Crystal  Symmetry  Case  expt.  Theory  Remark  Result
trigonal Ga3N2As  P3m1, trigonal  -2% biaxial strain in the (10-10) plane  -  DFT-r2SCAN  -  theoretical band gap 0.00 eV
monoclinic CsK2TlF4  Cm, monoclinic  -  -  DFT-PBEsol  -  static dielectric constant 14.3
monoclinic In4AsN2P  Cm, monoclinic  -  -  PET-MAD-S 1.6 (machine-learned potential)  -  formation energy -0.07 eV/atom
orthorhombic CrAl2Ga2  Fmmm, orthorhombic  -  -  DFT-PBEsol  -  volume 17.6 Å³/atom
orthorhombic Mg2NiO3  Immm, orthorhombic  -  -  DFT-r2SCAN  -  magnetic moment 0.00 μB/atom
rhombohedral Ba3La2Y2O9  R3, rhombohedral  -  -  DFT-r2SCAN  -  volume 18.5 Å³/atom
cubic HfAuSn  F-43m, cubic  -  -  DFT-PBEsol  -  bulk modulus 120 GPa
orthorhombic AlBAsSb  Pmm2, orthorhombic  +4.5% uniaxial strain along [001]  -  DFT-r2SCAN  -  longest distance from B to its first shell of neighbours 2.326 Å; mean transverse strain -1.151 %
trigonal Nb6CN5  P-31m, trigonal  -  -  DFT-HSE06  -  formation energy -1.16 eV/atom
trigonal Mg2HgZn3O6  P3m1, trigonal  -  -  DFT-r2SCAN  without LO-TO splitting  highest zone-center phonon 639 cm-1
TaRhRuCu  F-43m  -  -  DFT-PBEsol  without LO-TO splitting  highest zone-center phonon 203 cm-1
tetragonal Hf2TaMo3  P4mm, tetragonal  -  -  TM  -  formation energy -0.08 eV/atom
orthorhombic ZrTiPbN2  Cmcm, orthorhombic  -  -  DFT-HSE06  -  density of states within about 0.2 eV of the Fermi level 0.190 states/eV per atom
monoclinic Ga4PNAs2  Pm, monoclinic  -  -  TPSS  doubtful: it includes the strain energy of another functional's geometry  energy of mixing from Ga2NAs and Ga2PAs in the Pmc21 structure 49.10 meV/atom
trigonal HfNbTiN3  P312, trigonal  -  -  PBEsol+SOC  -  density of states within about 0.4 eV of the Fermi level 0.530 states/eV per atom
cubic ScIr2Ga  Fm-3m, cubic  -2% biaxial strain in the (110) plane  -  DFT-HSE06  -  density of states within about 0.2 eV of the Fermi level 0.061 states/eV per atom; energy relative to the unstrained cell 16.63 meV/atom; mean in-plane stress, positive in tension -9.396 GPa
tetragonal LiLa2AuO2Te2  P-4m2, tetragonal  -  -  DFT-PBEsol  without LO-TO splitting  highest zone-center phonon 402 cm-1
tetragonal RhPt  P4/mmm, tetragonal  -  -  OFR2  doubtful  mean Fermi velocity 3.923 10⁵ m/s
trigonal NaCaLaCl6  P3, trigonal  -  -  WC  -  formation energy -2.34 eV/atom
orthorhombic MoIr  Cmmm, orthorhombic  -  MoIr (Pmma): volume = 14.64 Å³/atom (diffraction)  PET-MAD-S 1.6 (machine-learned potential)  -  volume 15.0 Å³/atom
trigonal Sn2Ge5Si  P3m1, trigonal  -1.5% uniaxial strain along [0001]  -  GFN1-xTB (tight binding)  -  lowest optical phonon at the zone centre (negative if imaginary) 27.10 cm⁻¹
tetragonal Zr2PdNiCu2In2  P-4m2, tetragonal  -  -  MACE-MPA-0 (machine-learned potential)  -  elastic constant C44 72.11 GPa; Poisson's ratio (Hill average) 0.324; longitudinal speed of sound in a polycrystal 4.702 km/s; transverse speed of sound in a polycrystal 2.401 km/s; elastic Debye temperature 311.9 K
hexagonal Sc3Ga4Si2  P-62m, hexagonal  -  -  DFT-r2SCAN  -  volume 17.3 Å³/atom
rhombohedral TaSe2 (tantalum(IV) selenide)  R-3m, rhombohedral  -  TaSe2 (P63/mmc): volume = 21.58 Å³/atom (diffraction)  DFT (LDA)  -  volume 21.1 Å³/atom
tetragonal CuPt3  P4/mmm, tetragonal  -  -  DFT-HSE06  doubtful  density of states within about 0.2 eV of the Fermi level 0.946 states/eV per atom; mean Fermi velocity 4.663 10⁵ m/s
orthorhombic HfRhNiCu  Pmmm, orthorhombic  -  -  HSEsol  -  theoretical band gap 0.00 eV
CdHg3STe3  R3m  -  -  PET-MAD-S 1.6 (machine-learned potential)  -  bulk modulus 42 GPa
CsAcTeSe  R3m  +1% uniaxial strain along [11-20]  -  HISS  -  theoretical smallest direct gap 3.304 eV
Na2LiPSe4  I-4  -  -  AM05  -  mean electronic relative permittivity 5.054; long-wavelength refractive index (mean over directions) 2.248
hexagonal Zr4SiC2S  P-6m2, hexagonal  -  -  rSCAN  -  formation energy -1.24 eV/atom
trigonal RbK5P2  P3m1, trigonal  +0.75% biaxial strain in the (0001) plane  -  PET-OMat-S+D3(BJ) (machine-learned potential)  without LO-TO splitting  highest zone-center phonon 173 cm-1
tetragonal Hf2TaNi  P4/mmm, tetragonal  -  -  optPBE-vdW  without LO-TO splitting  highest zone-center phonon 169 cm-1